compound & space group & system & method & remark & calculated band-gap energy [eV] & expt. \\
\hline
1:2 ordered perovskite Ba$_{3}$MgTa$_{2}$O$_{9}$ & - & geometry: r2SCAN & DFT-HSE06 & - & 4.88 & - \\
triclinic Hg$_{7}$InS$_{6}$Cl$_{5}$ & P-1, No. 2 & - & DFT (LDA) & - & 1.47 & Hg7InS6Cl5 (triclinic): band gap 2.54 eV \\
antifluorite K$_{2}$Se & - & - & DFT-HSE06 & - & 2.98 & - \\
pyrite-type NiS2 & Pa-3 & on the r2SCAN structure & G0W0 from HSE06 with spin-orbit coupling & - & 2.30 & band gap 0.27 eV \\
sanmartinite (ZnWO$_{4}$) & - & geometry: r2SCAN & DD-RSH-CAM with spin-orbit coupling & - & 5.48 & - \\
orthorhombic CsGeB$_{3}$O$_{7}$ & Pna2$_{1}$, No. 33 & geometry: r2SCAN & HSE06 with spin-orbit coupling & - & 6.72 & band gap 5.76 eV \\
monoclinic Tl$_{2}$Te & C2/c, No. 15 & - & BLYP & it relaxed far from the starting structure & 1.04 & - \\
alpha-Bi$_{2}$Mo$_{3}$O$_{12}$ & - & - & PBE0 & - & 4.71 & band gap 2.88 eV \\
CeRu4P12 & Im-3 & on the r2SCAN structure & HISS & - & 0.23 & band gap 0.08 eV (filled skutterudite, NMR) \\
monoclinic Hg$_{3}$Se$_{2}$Br$_{2}$ & C2/m, No. 12 & - & B3LYP & it relaxed far from the starting structure & 2.73 & band gap 2.22 eV (direct) \\
Co3O4 & Fd-3m & - & PBE+U & - & 2.03 & - \\
tetragonal Pb$_{4}$Ga$_{4}$GeS$_{12}$ & P-42$_{1}$c, No. 114 & geometry: r2SCAN & GLLB-SC & - & 3.98 & band gap 2.35 eV (optical spectrum) \\
orthorhombic Rb$_{2}$AgVS$_{4}$ & Fddd, No. 70 & using the r2SCAN-rVV10 relaxed structure & HSE06 with spin-orbit coupling & - & 2.36 & - \\
CoP3 & Im-3 & on the r2SCAN structure & DFT-HSE06 & - & 0.19 & band gap 0.43 eV (skutterudite, 298 K) \\
ordered scheelite-type Bi$_{3}$FeMo$_{2}$O$_{12}$ & - & - & r2SCAN, corrected for spin-orbit coupling & - & 2.16 & - \\
monoclinic MnSiO$_{3}$ & P2$_{1}$/c, No. 14 & - & AM05 & - & 1.93 & - \\